At the EAM (force field) level, orthorhombic Pt5Zr in Cmmm shows an incompressibility of 171 GPa. According to r2SCAN+D3(BJ), rhombohedral Al2In5As4Sb3 in R3m has a mean atomic volume of 29.2 A^3/atom. At the MACE-MPA-0 (machine-learned potential) level, B5N2P2As in Imm2 (remark: doubtful: it relaxed to a cell whose proportions differ from the given one's by over 8%) shows a ΔE_f of -0.26 eV atom⁻¹. According to r2SCAN, orthorhombic TiLi2K2Se4 in C222 (strained +1.5% in shear between [100] and [001]) has a strain energy per atom of 0.241 meV/atom and a shear stress of 0.189 GPa. At the r2SCAN+SOC level, monoclinic Tl3La3S3TeSe2 in Cm shows an electron band mass of 0.95 m0. According to PET-OMat-S (machine-learned potential), tetragonal In4NiIr in P4/mmm (remark: without LO-TO splitting) has a highest Γ-point phonon frequency of 169 cm-1. According to LDA, trigonal Zn2NaKAs2 in P-3m1 has a calculated minimum direct energy gap of 0.274 eV. According to r2SCAN, triclinic Cd5STeSe3 in P1 has an electron band mass of 0.10 m0. At the r2SCAN level, half-Heusler BiRhZr (biaxially strained by -1% in the (001) plane) shows a calculated energy gap of 1.12 eV. At the PBEsol level, Ca2AuAs in Fm-3m shows a calculated energy gap of 0.15 eV. At the PBEsol level, orthorhombic LiRbBr2 in Immm (uniaxially strained by +1.5% along [100], zero transverse strain) shows a minimum optical phonon frequency ω_min at the Γ point (imaginary modes negative) of 21.67 cm-1, an average high-frequency dielectric constant of 2.793 and a zero-frequency electronic refractive index (directional average) of 1.671. According to r2SCAN, orthorhombic Pt6TiHf2Sr3 in Cmmm has a mean atomic volume of 20.9 A^3/atom. According to r2SCAN, orthorhombic Ti5Ge in Cmmm has a ΔE_f of -0.28 eV atom⁻¹. According to HSE06, monoclinic ZnHgSeS in Cc (uniaxially strained by +2.4% along [010]) has a mean atomic volume of 24.5 A^3/atom. According to PBEsol, Cs3LuBrCl5 in P1 has a Debye temperature derived from elastic moduli of 95.22 K. At the r2SCAN level, MnP-type tungsten phosphide in Pnma (biaxially strained by -2% in the (010) plane) shows a minimum optical phonon frequency ω_min at the Γ point (imaginary modes negative) of 134.4 cm-1. At the HSE06 level, monoclinic BiInSe4 in P2/c shows a mean atomic volume of 30.8 A^3/atom. At the rev-vdW-DF2 level, tetragonal Ni2B (dinickel boride) in I4/mcm (uniaxially strained by -1.2% along [001]) shows a density of states within about 0.2 eV of the Fermi energy of 0.621 states/eV per atom. According to r2SCAN+SOC, hexagonal AlAu2Mg in P63/mmc has a density of states within about 0.2 eV of the Fermi energy of 0.201 states/eV per atom. At the PBEsol level, rhombohedral Sn2AsSe in R-3m shows a ρ of 6.602 g/cm³, a mean nearest-neighbour distance of 2.883 angstrom, a cell parameter a of 4.083 angstrom, a cell length c of 20.45 angstrom and a mean distance between the selenium site and the 6 closest atoms of 2.963 angstrom. At the HSE06 level, orthorhombic CsAu (cesium auride) in Cmcm shows a calculated minimum direct energy gap of 0.420 eV. Experimentally, unstrained CaO (NaCl type, Fm-3m) has a smallest direct gap of 6.88 eV (single crystal, 2 K, direct gap at X point). According to r2SCAN, rock-salt CaO in Fm-3m (+4.5% shear strain between [110] and [001]) has a calculated minimum direct energy gap of 4.476 eV. At the vdW-DF-cx level, trigonal ThNa2As2 in P-3m1 shows a mean atomic volume of 26.2 A^3/atom. At the optB88-vdW level, tetragonal IrLaCa2Ba in P4/mmm (remark: doubtful: it includes the strain energy of another functional's geometry) shows a ΔE_f of -0.35 eV atom⁻¹. According to PBEsol+DMFT, cubic NiGe (nickel germanide) in P213 has a max. long-lived d moment (PM state) of 0.044 Bohr magnetons, a largest instantaneous d-electron local moment of 0.974 Bohr magnetons and a m*/m_band of 1.189. According to MS-B86bl, orthorhombic Ir2MoTa in Cmmm has a ΔE_f of -0.47 eV atom⁻¹. According to SCAN+rVV10, SrCaF4 in P4/mmm has a ΔE_f of -4.29 eV atom⁻¹. Measurements on unstrained ZnGeP2 (I-42d) find a band gap of 2.05 eV (experimental pseudodirect gap quoted from Landolt-Börnstein). At the HSE06 level, tetragonal ZnGeP2 (ZGP) in P-4m2 (biaxially strained by +3% in the (001) plane) shows a calculated energy gap of 0.71 eV. According to HSE06, tetragonal AlKTe2 in I4/mcm has a calculated minimum direct energy gap of 2.563 eV. When unstrained TiAl3 (phase not stated) is measured, the band gap is 0 eV (metallic, no gap). At the GW (G0W0@PBE) level, L12 titanium trialuminide in Pm-3m (uniaxially strained by -0.5% along [110]) shows a calculated energy gap of 0.00 eV. At the PBEsol level, orthorhombic AuLaSe2 in Pnnm (remark: without LO-TO splitting) shows a highest Γ-point phonon frequency of 225 cm-1. At the r2SCAN level, trigonal CdScCsF6 in P312 shows a mean atomic volume of 20.4 A^3/atom.